Simulation summary

GGA-PBEsol predicts that NbMoAs₂ (Pmm2, orthorhombic) ((010)-plane biaxial strain: +3%) has a density of electronic states g(E) within roughly 0.2 eV on either side of the Fermi level of 0.462 states/eV per atom, an average electron speed at the Fermi level of 3.403 10⁵ m/s, a total energy per atom referenced to zero strain of 21.16 meV/atom and an average of the two in-plane principal stresses (tension taken as positive) of 6.702 GPa.
GGA-PBE predicts that Ga₃Al₃NAs₅ (Pmm2, orthorhombic) ((001)-plane biaxial strain: +1.6%) has a hole effective mass m_h* harmonically averaged over directions of 0.449 mₑ, a total energy per atom referenced to zero strain of 3.859 meV/atom and an average of the two in-plane principal stresses (tension taken as positive) of 1.798 GPa.
PBE+U gives CuMnAs₂O₇ (C2, monoclinic) a magnetization M of 0.00 μB per atom.
GGA-PBEsol predicts that In₃P₂Sb (I4̄m2, tetragonal) (at a pressure of 1.5 GPa) (remark: without LO-TO splitting) has a maximum zone-center phonon frequency (no LO-TO splitting) of 307 cm^-1. When In3P2Sb (alloy, F-43m) is measured, the highest zone-centre phonon is 295 cm⁻¹ (film, room-temperature Raman scattering).